First-principles data

GGA-PBEsol run on Cu5NiIr (Cm) finished: average volume per atom = 11.7 A^3/atom
PET-OMat-S (machine-learned potential) run on RhCrV2Ta2 (Pm) finished: average volume per atom = 14.8 A^3/atom
r²SCAN run on Au2Pd6Pt (C2/m) finished: average volume per atom = 15.5 A^3/atom
r²SCAN run on AlZnLa (C2/m) finished: average volume per atom = 23.1 A^3/atom
HSE run on tetragonal TiCaO3 perovskite finished: average volume per atom = 11.1 A^3/atom; vs measured: volume 11.76 Å³/atom (298 K, diffraction)
GGA-PBEsol run on HgZn3Cd2S3Se3 (Cm) finished: average volume per atom = 23.6 A^3/atom
r²SCAN run on CaRu2BSnSi (P4mm) finished: average volume per atom = 16.6 A^3/atom
r²SCAN run on InMg6Ba2 (C2/m) finished: average volume per atom = 30.4 A^3/atom
GGA-PBEsol run on Zn4Ge4Te3Se (P3m1) finished: average volume per atom = 21.2 A^3/atom
PET-OMat-S (machine-learned potential) run on CuPt3Ni2Co4 (Cm) finished: average volume per atom = 12.6 A^3/atom
MACE-MPA-0 (machine-learned potential) run on CoNi4 (I4/m) finished: average volume per atom = 11.0 A^3/atom
r²SCAN run on OsCs2Cl6 (Fm-3m) finished: average volume per atom = 30.2 A^3/atom
HISS run on chalcopyrite ZnGeSb2 finished: average volume per atom = 28.1 A^3/atom
GGA-PBEsol run on CuAg2Co (R3m) finished: average volume per atom = 13.9 A^3/atom
r²SCAN run on MoZrSi (Fmmm) finished: average volume per atom = 17.2 A^3/atom
MACE-MPA-0 (machine-learned potential) run on PtNi3Fe4 (I4/mmm) finished: average volume per atom = 12.1 A^3/atom
rVV10 run on Nb2CSSe (P3m1) finished: average volume per atom = 17.1 A^3/atom
vdW-DF3-opt1 run on InCd2CuS4 (I-42m) finished: average volume per atom = 22.9 A^3/atom
PET-OMat-S (machine-learned potential) run on Ge2BiSbTe6 (Cm) finished: average volume per atom = 31.9 A^3/atom
PET-OMat-S (machine-learned potential) run on Al5Ga (P-3m1) finished: average volume per atom = 16.8 A^3/atom
HSE run on Al3AsSb2 (P63mc) finished: average volume per atom = 27.1 A^3/atom
GGA-PBEsol run on InAsF6 (R-3) finished: average volume per atom = 15.6 A^3/atom
PET-MAD-S 1.6 (machine-learned potential) run on PbSnTi6 (Amm2) finished: average volume per atom = 18.3 A^3/atom
PET-OMat-S (machine-learned potential) run on ZnFe (P4/mmm) finished: average volume per atom = 12.7 A^3/atom